Pt2Pd2GeSi3 (space group Pm), -2.25% uniaxial strain along [010] by rSCAN -> calculated energy gap 0.0 eV
rock-salt scandium phosphide by PET-MAD-S 1.6 (machine-learned potential) -> cell volume per atom 19 Å³ per atom; vs measured: volume = 18.74 Å³/atom (diffraction)
LuTiSO$_6$ (space group P312, no. 149) by PBE -> electronic DOS in a window of about ±0.2 eV centered on the Fermi energy 0.482 states/eV per atom
Hf3Cu4Ga2 (space group P-62m) by PW91+SOC -> electronic DOS in a window of about ±0.2 eV centered on the Fermi energy 0.510 states/eV per atom